DFT results

L12 MnNi3 [Pm-3m], (111) surface, 4.1 Å film | PBE | magnetic moment per atom: 1.40 μB per atom
hexagonal AgCo [P6̄m2, No. 187], (112̄0) slab, 9.5 Å film | PBE | magnetic moment per atom: 0.89 μB per atom
monoclinic NiCo₅ [P2/m, No. 10], (001) slab, 6.0 Å film | LDA | magnetic moment per atom: 1.50 μB per atom
triclinic Fe₃Mn₃HfSi₅Ge [P1, No. 1] | PBEsol (remark: not the ground state) | magnetic moment per atom: 0.65 μB per atom
tetragonal Ni₂FeMn [P4/mmm, No. 123], (110) slab, 7.4 Å film | PBEsol | magnetic moment per atom: 1.99 μB per atom
hexagonal VTiLa₆O₁₂ [P6̄2m, No. 189] | PBEsol | magnetic moment per atom: 0.12 μB per atom
TiSi, (100) film, about 10 Å thick, with Cu for the outermost Si | PBE | magnetic moment per atom: 0.12 μB per atom
orthorhombic Co₃Nb₂TaGe₂Si [Amm2, No. 38] | PBE | magnetic moment per atom: 0.17 μB per atom
TiAlO3 [R3c], (11-20) surface, 9.8 Å film | LDA | magnetic moment per atom: 0.20 μB per atom
Mn2Fe2Co [Cm], (010) surface, 3.6 Å film | r2SCAN | magnetic moment per atom: 3.01 μB per atom
beta-Co, (001) slab, 5.2 Å film | LDA | magnetic moment per atom: 1.72 μB per atom
orthorhombic CuLi₂O₂ [Immm, No. 71] | LDA | magnetic moment per atom: 0.18 μB per atom [measured: saturation moment per atom = 0.198 μB (single crystal, in a saturating field, 1.45 K, pulsed-field magnetization to 60 T)]
TaTiO4 [Cmmm] | BLYP | magnetic moment per atom: 0.11 μB per atom
γ-Ni | revPBE | magnetic moment per atom: 0.61 μB per atom [measured: saturation moment per atom = 0.6 μB (fcc)]
orthorhombic AlFe₂B₂ [Cmmm, No. 65], (100) slab, 8.7 Å film | PBEsol | magnetic moment per atom: 0.41 μB per atom
VSr₂O₄, (001)-oriented film, about 13 Å thick, with Pb for the outermost Sr | LDA | magnetic moment per atom: 0.11 μB per atom
Ni₃Pt, (111)-oriented film, about 8 Å thick, with Mn for the outermost Pt | PBEsol | magnetic moment per atom: 1.02 μB per atom
hexagonal CoAl [P6̄m2, No. 187], (112̄0) slab, 6.8 Å film | PBE | magnetic moment per atom: 0.39 μB per atom
monoclinic Ni₇Pt₅Fe₂Mn₂ [P2, No. 3] | PBEsol | magnetic moment per atom: 1.17 μB per atom
VSe2 [P-3m1], sheet, 2 layers | r2SCAN (remark: not the ground state) | magnetic moment per atom: 0.34 μB per atom
CuAu, (110)-oriented film, about 10 Å thick, with Ti for the outermost Au | PBE | magnetic moment per atom: 0.10 μB per atom
tetragonal MnNaSb [P4/nmm, No. 129], (100) slab, 4.3 Å film | PBEsol (remark: not the ground state) | magnetic moment per atom: 1.28 μB per atom
L10 NiPt [P4/mmm] | PBEsol | magnetic moment per atom: 0.52 μB per atom [measured: Ni0.5Pt0.5 (alloy, Fm-3m): saturation moment per atom = 0.22 μB (average moment per atom)]
orthorhombic PtCoFe [Imm2, No. 44] | PBEsol | magnetic moment per atom: 1.57 μB per atom
monoclinic NiPd₃ [C2/c, No. 15], (001) slab, 4.4 Å film | r2SCAN | magnetic moment per atom: 0.49 μB per atom
trigonal PdCo₂ [P3̄m1, No. 164], (112̄0) slab, 6.6 Å film | r2SCAN | magnetic moment per atom: 1.41 μB per atom
Cr, (001)-oriented film, about 10 Å thick, with Fe for the outermost Cr | PBE (remark: doubtful) | magnetic moment per atom: 0.60 μB per atom
MnSb4 [C2/m] | PBE | magnetic moment per atom: 0.51 μB per atom
tetragonal MgCuFeMo [P4mm, No. 99], (110) slab, 3.7 Å film | RPBE | magnetic moment per atom: 0.66 μB per atom
monoclinic NiPd [C2/m, No. 12], (100) slab, 8.5 Å film | LDA | magnetic moment per atom: 0.54 μB per atom
orthorhombic VTiO₄ [Cmmm, No. 65], (010) slab, 6.5 Å film | PBE | magnetic moment per atom: 0.17 μB per atom
GaTi₂Si, (010)-oriented film, about 10 Å thick (on the ordered crystal's own axes), with Cd for the outermost Ga | LDA | magnetic moment per atom: 0.13 μB per atom